First-principles data

formula & space group & case & theory & remark & result & experimental value \\
\hline
ZrGeSi₄N₈ & Pm, #6 & - & MACE-MPA-0+D3(BJ) (machine-learned potential) & doubtful: the cell and its end members may not have kept one structure & energy relative to the composition-weighted average of GeSi₂N₄ and ZrSi₂N₄ in their P21/m forms 45.50 meV atom⁻¹ & - \\
zinc-blende ZnSe & F-43m & (110) surface, 6.0 Å film & DFT (PBEsol) & - & electron affinity χ 3.74 eV & electron affinity = 4.12 eV ((110) face, photoemission ionisation energy minus band gap) \\
NaMnSb(100) surface & P4/nmm, #129 & film 10.8 angstroms in thickness & DFT (PBEsol) & not the ground state & magnetic moment 1.23 μB/atom & - \\
TaNbN2 & P-6 & - & DFT (PBE) & - & cell parameter a 5.236 angstrom; cell parameter along the c axis 5.841 angstrom & - \\
MgSiO₃(001) surface & C2/m, #12 & film 16.7 angstroms in thickness & PBE+D3(BJ) & - & ionization potential 6.14 eV & - \\
Al3PAs2 & Cm & neutral Al vacancy (site 4 of 6), 36-atom cell & DFT (PBE) & - & mean outward displacement of first-shell atoms from the defect site -0.104 angstrom; maximum displacement of a host atom from its unrelaxed position 0.208 angstrom & - \\
CdO & P42/mnm & (100) surface, 6.1 Å film & DFT (PBEsol) & - & ionization potential 5.40 eV & - \\
Zr3PtSe8 & - & sheet & DFT (PBEsol) & - & formation energy -1.00 eV/atom & - \\
BN & P3m1, #156 & Si on the B site (site 1 of 2), biaxial ε_∥ = +1% on (0001), doping level 1/18 & HSE06@PBE & doubtful & calculated width of the largest electronic gap close to E_F 2.237 eV & undoped BN (hexagonal, P63/mmc): band gap = 5.97 eV (bulk) \\
RhIrO₄(100) surface & Cmmm, #65 & film 6.4 angstroms in thickness & DFT (PBE) & - & N(E) within ~0.2 eV of E_F 0.870 states/eV per atom & - \\
K₆Si₂O₇ & P2₁/c, #14 & neutral H at an interstitial site, simulation box of 30 atoms & r2SCAN meta-GGA & - & total magnetic moment per cell 1 μB; maximum spin magnetic moment on a single atom 0.075 μB & - \\
GeBiSbTe₄ & R3m, #160 & neutral missing Sb atom, 28-atom cell, chemical potentials of the pure elements & r2SCAN+rVV10 & - & formation enthalpy 1.25 eV & - \\
ordered Sn₀.₅Ge₀.₅TiO₄ & Pmmm, #47 & - & PW91 & doubtful: it includes the strain energy of another functional's geometry & energy relative to the composition-weighted average of GeTiO₄ and SnTiO₄ in their Pmmm forms 13.46 meV atom⁻¹ & - \\
AgCuAl2 & Imm2 & - & EAM (force field) & doubtful: it relaxed to a cell whose proportions differ from the given one's by over 8% & wavenumber of the lowest-lying optical phonon at the Brillouin zone centre (negative if imaginary) 99.67 cm⁻¹ & - \\
Ta₂W₂Mo(010) surface & Fmm2, #42 & film 4.6 angstroms in thickness & DFT (PBEsol) & doubtful & N(E) within ~0.2 eV of E_F 1.250 states/eV per atom & - \\
Ta2NbC3 & P-3m1 & (10-10) surface, 8.2 Å film & r2SCAN meta-GGA & - & N(E) within ~0.2 eV of E_F 0.317 states/eV per atom & - \\